First-principles data

Task: estimate the r2SCAN result for Ti substituting for Ni in Ba3NiO4 (space group R-3c) (1 in 4).
Answer: lattice constant a 7.867 Å, lattice constant c 16.72 Å, mean distance from the doped site to its 3 nearest neighbours 1.797 Å and change in volume per atom 1.333 %

Task: estimate the r2SCAN result for Ca3InO (space group Pm-3m).
Answer: lattice constant a 4.860 Å

Task: estimate the HSE06 result for a Mo_Si center in β-yttrium disilicate (substitution level 1/6).
Answer: lattice constant a 6.826 Å, lattice constant b 9.075 Å, lattice constant c 4.854 Å, mean distance from the doped site to its 4 nearest neighbours 1.896 Å and change in volume per atom 2.875 %

Q: What does r2SCAN give for a P_N center (next to 1 Ti and 5 Zr) in ordered Zr0.75Ti0.25N (space group I4/mmm, no. 139) (substitution level 1/16)?
A: The lattice constant a is 4.579 Å, the lattice constant c is 9.088 Å, the mean distance from the doped site to its 6 nearest neighbours is 2.414 Å and the change in volume per atom is 3.517 %.

Task: estimate the PBEsol result for ordered GeS0.375Te0.625 (space group Cm, no. 8).
Answer: lattice constant a 11.52 Å, lattice constant b 15.90 Å and lattice constant c 4.152 Å

Task: estimate the PBEsol result for a Cl_Ag center in silver tetracyanoborate (space group P-43m, no. 215) (substitution level 1/4).
Answer: lattice constant a 5.736 Å, mean distance from the doped site to its 4 nearest neighbours 2.479 Å and change in volume per atom 2.458 %

Q: What does r2SCAN give for a Pd_Ta center in theta-tantalum nitride (space group P-6m2, no. 187) (12.5% Pd substitution)?
A: The lattice constant a is 2.955 Å, the lattice constant c is 2.870 Å, the mean distance from the doped site to its 6 nearest neighbours is 2.369 Å and the change in volume per atom is 0.809 %.

Task: estimate the HSE06 result for Rb2SrSnTe4 (space group I-42m).
Answer: lattice constant a 8.923 Å, lattice constant c 8.077 Å, density 4.585 g/cm³, mean distance to the nearest neighbour 3.063 Å and shortest distance between two atoms 2.775 Å

Q: What does r2SCAN give for Sc4PdIn3 (space group P4/mmm, no. 123)?
A: The lattice constant a is 3.309 Å and the lattice constant c is 15.54 Å.

Q: What does HSE06 give for an O_F center (next to 6 F and 3 La) in lanthanum fluoride (space group P-3c1, no. 165) (substitution level 1/54)?
A: The lattice constant a is 7.212 Å, the lattice constant c is 7.353 Å, the mean distance from the doped site to its 9 nearest neighbours is 2.704 Å and the change in volume per atom is 0.332 %.

Task: estimate the r2SCAN result for Ti3Zn2N (space group P4132, no. 213).
Answer: lattice constant a 6.811 Å, density 6.061 g/cm³, mean distance to the nearest neighbour 2.251 Å and shortest distance between two atoms 2.120 Å

Q: What does r2SCAN give for Re substituting for Mn in V2MoMn (space group P4/mmm) (1 in 8)?
A: The lattice constant a is 4.201 Å, the lattice constant c is 2.982 Å, the mean distance from the doped site to its 8 nearest neighbours is 2.611 Å and the change in volume per atom is 1.008 %.

Task: estimate the PBEsol result for a F_H center in CeIrAlH2 (space group P63/mmc, no. 194) (substitution level 1/12).
Answer: lattice constant a 4.306 Å, lattice constant c 8.405 Å, mean distance from the doped site to its nearest neighbour 1.859 Å and change in volume per atom 3.157 %

Q: What does HSE06 give for YBiO3 (space group R3c)?
A: The lattice constant a is 6.052 Å and the lattice constant c is 15.20 Å.

Task: estimate the r2SCAN result for a Li_Mg center in Mg2MnO3 (space group C2/m, no. 12) (substitution level 1/8).
Answer: lattice constant a 5.192 Å, lattice constant b 3.027 Å, lattice constant c 7.397 Å, mean distance from the doped site to its 6 nearest neighbours 2.205 Å and change in volume per atom -1.223 %

Task: estimate the r2SCAN result for Sc2Ni3Zn (space group P63/mmc, no. 194).
Answer: lattice constant a 4.997 Å, lattice constant c 7.797 Å, density 6.526 g/cm³, mean distance to the nearest neighbour 2.564 Å and shortest distance between two atoms 2.443 Å

Task: estimate the r2SCAN result for an Ag_Pd center in Sc4PdNi3 (space group R-3m, no. 166) (substitution level 1/4).
Answer: lattice constant a 4.517 Å, lattice constant c 22.15 Å, mean distance from the doped site to its 14 nearest neighbours 2.995 Å and change in volume per atom 0.728 %

Q: What does r2SCAN give for TiRuAgAl (space group I-4m2, no. 119)?
A: The lattice constant a is 3.748 Å, the lattice constant c is 8.589 Å, the density is 7.811 g/cm³, the mean distance to the nearest neighbour is 2.650 Å and the shortest distance between two atoms is 2.650 Å.

Task: estimate the r2SCAN result for an As_Zn center in rock-salt zinc oxide (space group Fm-3m, no. 225) (substitution level 1/16).
Answer: lattice constant a 4.344 Å, mean distance from the doped site to its 6 nearest neighbours 2.211 Å and change in volume per atom 4.778 %

Task: estimate the r2SCAN result for a Li_Ni center (site 3 of 4) in Ti2Co3Ni4Al5 (space group P4mm, no. 99) (12.5% Li substitution).
Answer: lattice constant a 2.844 Å, lattice constant c 20.90 Å, mean distance from the doped site to its 14 nearest neighbours 2.703 Å and change in volume per atom 0.815 %

Task: estimate the r2SCAN result for SrZn2Sn2 (space group P21/m, no. 11).
Answer: lattice constant a 4.655 Å, lattice constant b 4.601 Å, lattice constant c 11.32 Å, density 6.244 g/cm³, mean distance to the nearest neighbour 2.842 Å and β of the conventional cell 90.83 °

Q: What does PBEsol give for a P_C center (next to 1 H) in ZnC4H2O4 (space group C2/c, no. 15) (4.17% P substitution)?
A: The lattice constant a is 7.136 Å, the lattice constant b is 6.594 Å, the lattice constant c is 13.53 Å, the mean distance from the doped site to its nearest neighbour is 1.423 Å and the change in volume per atom is 1.297 %.

Task: estimate the r²SCAN+rVV10 result for TiSnPt2Se8 (space group P-1).
Answer: lattice constant a 3.707 Å, lattice constant b 6.522 Å and lattice constant c 11.83 Å

Q: What does r²SCAN+D3(BJ) give for copper(I) dicyanamide (space group Cmcm, no. 63)?
A: The lattice constant a is 3.371 Å, the lattice constant b is 5.788 Å and the lattice constant c is 15.59 Å.
Experimentally, it has a = 3.563, b = 6.111, c = 15.259 Å (293 K, powder X-ray diffraction, on the paper's own axes).